DFT results

[r2SCAN meta-GGA] rhombohedral CdZnGeSiO₆ (space group R3): cell volume per atom = 10.2 Å3/atom
[PET-OMAD-S+D3(BJ) (machine-learned potential)] tetragonal In₄SbAs₂P (space group P4̄2m): cell volume per atom = 28.1 Å3/atom
[PET-OMAD-S (machine-learned potential)] tetragonal CuLaOS (space group P4/nmm), biaxially strained by +1% in the (001) plane: cell volume per atom = 16.4 Å3/atom; vs measured: unstrained CuLaOS (P4/nmm): volume = 17.00 Å³/atom (diffraction)
[PBE+D3(BJ)] monoclinic Al₈Se₅S₃ (space group Pm): cell volume per atom = 23.5 Å3/atom
[DFT (PBEsol)] tetragonal Ti₂SrBaO₆ (space group P4/mmm): cell volume per atom = 12.2 Å3/atom
[MACE-MPA-0 (machine-learned potential)] Ta3Nb3CN5 (space group Cm), +1.6% biaxial strain in the (001) plane: cell volume per atom = 11.1 Å3/atom
[r2SCAN+rVV10] hexagonal W₂TaN₃ (space group P6̄m2): cell volume per atom = 10.3 Å3/atom
[SevenNet-0 (machine-learned potential)] monoclinic TlNaSb₂Se₄ (space group C2/m), +1% uniaxial strain parallel to [001]: cell volume per atom = 28.4 Å3/atom
[DFT (PBEsol)] tetragonal Bi₆YNa (space group P4/mmm), biaxially strained by -2% in the (001) plane: cell volume per atom = 28.7 Å3/atom
[r2SCAN meta-GGA] InGa3P4 (space group P3m1): cell volume per atom = 21.6 Å3/atom
[DFT (PBE)] tetragonal Rb₂ClBr (space group P4/mmm), biaxially strained by +3% in the (001) plane: cell volume per atom = 36.3 Å3/atom
[PBE+D3(BJ)] trigonal W₂SSe₃ (space group P3m1): cell volume per atom = 19.5 Å3/atom
[PBE+D3(BJ)] monoclinic Zn₂SO₄ (space group P2/c), biaxially strained by -0.75% in the (001) plane: cell volume per atom = 14.0 Å3/atom
[GFN1-xTB (tight binding)] beta-Si3N4 (space group P63/m), +1.2% biaxial strain in the (0001) plane: cell volume per atom = 11.5 Å3/atom; vs measured: unstrained Si3N4 (P63/m): volume = 10.39 Å³/atom (150 K, diffraction)
[DFT-LDA] cubic HfO2 (space group Fm-3m): cell volume per atom = 10.3 Å3/atom; vs measured: volume = 11.15 Å³/atom (diffraction)
[DFT (PBEsol)] orthorhombic AlIn₃Pt₂ (space group Cmmm), biaxially strained by -3% in the (001) plane: cell volume per atom = 19.9 Å3/atom
[PET-OMat-S+D3(BJ) (machine-learned potential)] trigonal Mo₂Se₃Te (space group P3̄m1): cell volume per atom = 20.8 Å3/atom
[SevenNet-l3i5 (machine-learned potential)] rhombohedral Co₂Zr₂PSb (space group R3m): cell volume per atom = 17.7 Å3/atom
[MACE-MPA-0 (machine-learned potential)] tetragonal MoReO₆ (space group P4/mmm): cell volume per atom = 14.0 Å3/atom
[DFT (PBE)] NdFe2BAs (space group Cmcm): cell volume per atom = 14.8 Å3/atom
[DFT (PBEsol)] BaTiO3 (space group Amm2): cell volume per atom = 12.8 Å3/atom; vs measured: volume = 12.87 Å³/atom (diffraction)
[DFT-LDA] rhombohedral InNaClI (space group R3m), at p = 2 GPa: cell volume per atom = 27.2 Å3/atom
[PBEsol+D3] trigonal ZnCdSe₂ (space group P3m1): cell volume per atom = 24.3 Å3/atom
[PBE+U] GdFe6Al6 (space group Immm): cell volume per atom = 14.2 Å3/atom